First-principles data

We ran PBEsol on a neutral manganese-on-ruthenium antisite defect (Mn_Ru) in GaRuMnTa (F-43m) (32-atom cell) and found that its mean radial shift ⟨Δr⟩ of the defect's first neighbours (negative if inward) is -0.038 Å and its maximum atomic displacement in the host lattice is 0.043 Å.

We ran PBEsol on IrK2Br6 (C2/m) (remark: without LO-TO splitting) and found that its highest Γ-point phonon frequency is 231 cm^-1. When IrK2Br6 (Fm-3m) is measured, the highest zone-centre phonon is 233 cm⁻¹ (295 K, infrared spectroscopy).